Simulation summary

calcite-type AlBO3 by DFT-HSE06 → calculated minimum vertical gap between the valence and conduction bands 8.07 eV
NbVO5 (niobium vanadium oxide) in Pnma, no. 62 by DFT-r2SCAN → calculated minimum vertical gap between the valence and conduction bands 2.38 eV
BC4LiN4 in P-43m, no. 215 by DFT-HSE06 → calculated minimum vertical gap between the valence and conduction bands 8.19 eV, volumetric mass density 1.21 g/cc, energy above the convex hull of competing phases 448 meV/atom; vs measured: density 1.228 g/cm³ (cubic, calculated from X-ray cell)
iseite (Mn2Mo3O8) by DFT-HSE06 → calculated minimum vertical gap between the valence and conduction bands 2.46 eV, calculated band gap with SOC 2.41 eV
hexagonal TeZn in P63mc, no. 186 by DFT-HSE06 → calculated minimum vertical gap between the valence and conduction bands 2.18 eV, volumetric mass density 5.51 g/cc, energy above the convex hull of competing phases 6 meV/atom; vs measured: TeZn (F-43m): density 5.636 g/cm³ (300 K); TeZn (P63mc): band gap 2.3 eV (nanostructure, micro-photoluminescence of single nanowires at room temperature)
α-NbO2 in I41/a, no. 88 by DFT-r2SCAN → calculated minimum vertical gap between the valence and conduction bands 0.80 eV
B20 GeRu in P213, no. 198 by r2SCAN0 → calculated minimum vertical gap between the valence and conduction bands 1.52 eV, calculated band gap with SOC 1.27 eV, volumetric mass density 10.40 g/cc, energy above the convex hull of competing phases -70 meV/atom; vs measured: band gap 0.15 eV (B20 cubic, ceramic, electrical resistivity)
Bi2HgO4 (bismuth mercury oxide) in C2/m, no. 12 by DFT-HSE06 → calculated minimum vertical gap between the valence and conduction bands 3.54 eV
Bi3AsTe6 in R3m by DFT-r2SCAN → calculated minimum vertical gap between the valence and conduction bands 0.60 eV
As3Ga3In2S3 in Pmm2, no. 25 by DFT-HSE06 → calculated minimum vertical gap between the valence and conduction bands 1.63 eV, volumetric mass density 4.55 g/cc, energy above the convex hull of competing phases 27 meV/atom
In2ZrF6 (indium zirconium fluoride) in P-3m1, no. 164 by HSE06+D3 → calculated minimum vertical gap between the valence and conduction bands 2.81 eV, volumetric mass density 3.82 g/cc, energy above the convex hull of competing phases 65 meV/atom
α-CdCrO4 by HSE06+D3 → calculated minimum vertical gap between the valence and conduction bands 3.68 eV, volumetric mass density 4.51 g/cc, energy above the convex hull of competing phases -5 meV/atom; vs measured: density 4.5 g/cm³ (orthorhombic, 298 K)